Simulation summary

Calculations on Pr$_{2}$Zr$_{2}$O$_{5}$S$_{2}$ [I4/mmm, #139] with HSE06 yield a calculated band-gap energy of 3.0 eV.
Calculations on rhombohedral graphite (C) [R-3m] with optB88-vdW yield a calculated band-gap energy of 0.0 eV. In experiments on C (diamond, Fd-3m), the band gap is 5.45 eV (undoped).
Calculations on scheelite-type lead tungstate with LC-ωPBE yield a calculated band-gap energy of 9.2 eV. In experiments on PbWO4 (I41/a), the band gap is 4.7 eV (thermoluminescence and photocurrent).
With HSE06, we obtain for Y$_{2}$AuPd$_{3}$ [P4mm, #99] (+0.5% uniaxial strain parallel to [100]) a calculated band-gap energy of 0.0 eV.
Calculations on cubic SrTiO3 [Pm-3m] (-1.2% biaxial strain in the (111) plane) with HSE06 yield a calculated band-gap energy of 3.3 eV. Measurements on unstrained SrTiO3 (cubic perovskite, Pm-3m) find a band gap of 3.3 eV (indirect, approximate).
Calculations on gadolinium cuprate [I4/mmm, #139] (external pressure of 2 GPa) with HSE06 (remark: doubtful: a missing or small moment may come from starting with too little spin, or none) yield a calculated band-gap energy of 0.0 eV. Measurements on Gd2CuO4 (I4/mmm) at ambient pressure find a band gap of 1.41 eV (powder, diffuse reflectance).
Calculations on CdHg$_{3}$Mg$_{4}$S$_{2}$Se$_{6}$ [Cm, #8] (+1% uniaxial strain parallel to [010]) with N12-SX yield a calculated band-gap energy of 1.1 eV.
With GW (G0W0 from HSE06), we obtain for Ge$_{6}$S$_{2}$SeTe$_{3}$ [C2/m, #12] a calculated band-gap energy of 0.3 eV.